First-principles data

crystal & symmetry & system & method & result & experiment \\
\hline
Ba1 Pt1 Sn1 Zn2 & I4mm, no. 107 & 119Sn Mössbauer spectroscopy & DFT (r2SCAN) & isomer shift at Sn nuclei (CaSnO3 or SnO2 standard) 2.04 mm/s; ΔEQ(Sn) -0.47 mm/s; zz component of the Sn electric-field-gradient tensor in its principal axis system 5.64 ×10²¹ V/m²; Sn quadrupolar asymmetry parameter ηQ 0.00 & - \\
NdMg2 & Fd-3m & - & DFT (r2SCAN) & ε2^inter(3 eV) 12; ε2^inter(5 eV) 5.0 & - \\
Ag2 Cs2 Hf1 S4 & C222, no. 21 & - & r2SCAN + SOC & spin-orbit-induced spin splitting in the valence band 10 meV; conduction band spin-splitting energy 0.00 meV; spin-splitting coefficient αCB 0.11 eV Å & - \\
Mn1 Ni1 Si2 & P2_1, no. 4 & - & DFT (r2SCAN) & unscreened plasma frequency 1.19 eV; √⟨v_F²⟩ 1.99 ×10⁵ m/s; ρ0λ product 75.0 ×10⁻¹⁶ Ω m²; minimum plasma energy ħω_p 0.80 eV; ωp,max 1.64 eV; ρ0λ along the best axis 43.9 ×10⁻¹⁶ Ω m² & - \\
Ru6 Sc1 Ta5 & Cmmm, no. 65 & - & DFT (r2SCAN) & saturation magnetisation μ_0M_s 0.10 T; degree of spin polarisation at the Fermi energy 57 % & - \\
Ta5Mo4Au & P4/mmm & - & DFT (r2SCAN) & R(450 nm) 50 %; R(550 nm) 55 %; R(633 nm) 59 %; R(650 nm) 60 % & - \\
Pu1 Rb4 Se8 U3 & R-3m, no. 166 & - & r2SCAN+rVV10 & DOS(EF) (with SOC) 0.36 per eV per atom & - \\
Ag1 La2 Pd1 & P2_1/m, no. 11 & - & DFT (r2SCAN) & elastic stiffness C11 75.0 GPa; elastic stiffness C12 58.1 GPa; elastic stiffness C13 50.8 GPa; elastic stiffness C22 79.0 GPa; elastic stiffness C23 50.2 GPa; elastic stiffness C33 66.5 GPa & - \\
Hf2 Ir3 Ti1 & Immm, no. 71 & - & DFT (r2SCAN) & average Bader charge of Hf 1.77 e; average Bader charge of Ti 1.59 e; average Bader charge of Ir -1.71 e & - \\
AgNi2TeO6 & P1 & - & r2SCAN+U & nearest-neighbour Te–O distance 1.91 angstrom; nearest-neighbour Ni–O distance 1.99 angstrom; nearest-neighbour Ag–O distance 2.13 angstrom & - \\
Au4 Ca1 Pt2 & I4/mmm, no. 139 & - & DFT (r2SCAN) & K0 145 GPa & - \\
Al5 Mn1 Ni6 & Cmmm, no. 65 & - & DFT (r2SCAN) & net magnetization 0.00 μ_B/atom & - \\
Br3 H2 Ti1 & P6_3/mmc, no. 194 & - & r2SCAN+U+rVV10 & theoretical bandgap energy 1.54 eV & - \\
Co4 Ga8 La1 & I4/mmm, no. 139 & - & DFT (r2SCAN) & average Bader charge of La 1.37 e; average Bader charge of Co -0.23 e; average Bader charge of Ga -0.05 e & - \\
Bi1 Sb2 Sc3 & C2/c, no. 15 & - & r2SCAN+rVV10 & Sb 5s orbital occupancy per atom 1.6; centre of gravity of the occupied Sb 5s states with respect to the Fermi energy -9.44 eV; Sb 5p orbital occupancy per atom 4.0; centre of gravity of the occupied Sb 5p states with respect to the Fermi energy -2.60 eV & - \\
LiAg2UCl8 & P2/m & - & r2SCAN+rVV10 & electron density-of-states effective mass 16 m0; 300 K effective density of conduction-band states NC 1.7e+21 cm^-3; splitting between the lowest CB and the next like-spin CB 0.00 eV; hole eff. mass 8.5 m0; hole density-of-states effective mass 8.0 m0; hole effective density of states (Nv) at 300 K 5.6e+20 cm^-3 & - \\
Fe5 Mn1 & Cmmm, no. 65 & - & DFT (r2SCAN) & saturation magnetisation μ_0M_s 2.69 T; degree of spin polarisation at the Fermi energy -65 % & - \\
Cl1 Cs1 O2 & Cmcm, no. 63 & - & r2SCAN + SOC & spin-orbit-induced spin splitting in the valence band 0.00 meV; spin-splitting parameter α of the valence band 0.00 eV Å; conduction band spin-splitting energy 0.00 meV; spin-splitting coefficient αCB 0.00 eV Å & - \\
cubic spinel trigermanium tetranitride & - & - & DFT (r2SCAN) & shear modulus μ 182 GPa; Young's modulus of elasticity 438 GPa; lateral contraction ratio ν 0.20; crystal density 6.56 g/cm3; bulk modulus 247 GPa; AU 0.66 & shear modulus 141 GPa (γ, spinel, nanoindentation), density 6.57 g/cm³ (γ, spinel), bulk modulus 295 GPa (γ, spinel, equation of state) \\
NbRe & Pm-3m & - & DFT (r2SCAN) & nearest-neighbour Nb–Re distance 2.76 angstrom & - \\
PtBi5 & Cm & - & r2SCAN+rVV10 & unscreened plasma frequency 3.88 eV; √⟨v_F²⟩ 7.02 ×10⁵ m/s; ρ0λ product 23.9 ×10⁻¹⁶ Ω m²; minimum plasma energy ħω_p 3.03 eV; ωp,max 4.88 eV; ρ0λ along the best axis 15.6 ×10⁻¹⁶ Ω m² & - \\
Al2 O8 Pb1 Si2 & C2/c, no. 15 & - & DFT (r2SCAN) & K0 75 GPa & bulk modulus 76.4 GPa (monoclinic feldspar, single crystal, 300 K, single-crystal XRD in diamond-anvil cell) \\
Ba4PtSi3 & Pmm2 & - & DFT (r2SCAN) & nearest-neighbour Pt–Si distance 2.38 angstrom; minimum Si–Si interatomic distance 2.53 angstrom; nearest-neighbour Ba–Si distance 3.33 angstrom; nearest-neighbour Ba–Pt distance 3.35 angstrom & - \\
Au6 Mn2 Zn1 & P4_2/mnm, no. 136 & - & DFT (r2SCAN) & absolute local spin moment on Mn including SOC 4.21 Bohr magnetons; total spin magnetization with SOC 8.68 μB per formula unit & - \\